Calculated properties

formula	symmetry	system	theory	calculated smallest direct gap [eV]	lab value
HfTi2SiO8	#47	at p = 5 GPa	B3LYP	3.165	-
Mg4H7F	#38	-	HSE06@PBE	5.970	-
B2NP	#156	-	PBE0	2.534	-
CsSnBrCl2	#123	-	GW (G0W0@LDA)	1.191	CsSnBrCl2 (alloy, Pm-3m): band gap 2.42 eV (diffuse reflectance)
MgCdZnO3	P3m1	-0.5% biaxial strain in the (0001) plane	hybrid DFT (HSE06)	1.284	-
ScAl2BN4	Pm	-	hybrid DFT (HSE06)	4.446	-
ordered Sn0.5Si0.5O2	#65	+1% biaxial strain in (001), no Poisson relaxation	PBE0@PBE	4.500	-
monoclinic ZrO2	P21/c	-	r2SCANh	5.071	smallest direct gap 5.3 eV (monoclinic, electron energy loss spectroscopy)
CdCl2 (cadmium(II) chloride)	#166	-	r2SCAN+D3(BJ)-ATM	4.372	band gap 6.4 eV (single crystal, near-normal-incidence reflectance)
In2TeSe	-	sheet, +2% biaxial strain in its plane	hybrid DFT (HSE06)	1.960	-
MgSiN2 (magnesium silicon nitride)	#160	-	GW (G0W0@PBEsol)	3.010	MgSiN2 (Pna21): smallest direct gap 6.35 eV (film, optical transmittance)
B3 aluminum arsenide	-	-	TPSS	2.167	smallest direct gap 2.95 eV (cubic)
PbTiO3	Amm2	-	B3LYP	3.931	-
ordered Hf0.25Zr0.75O2	#115	under +3.6% shear between [110] and [001]	mBJ	5.176	-
LiInO2 (lithium indium oxide)	#156	at the lattice parameters of LiGaO2	DFT (PBE)	0.453	-
zinc-blende SiGe	F-43m	-	revPBE	1.372	-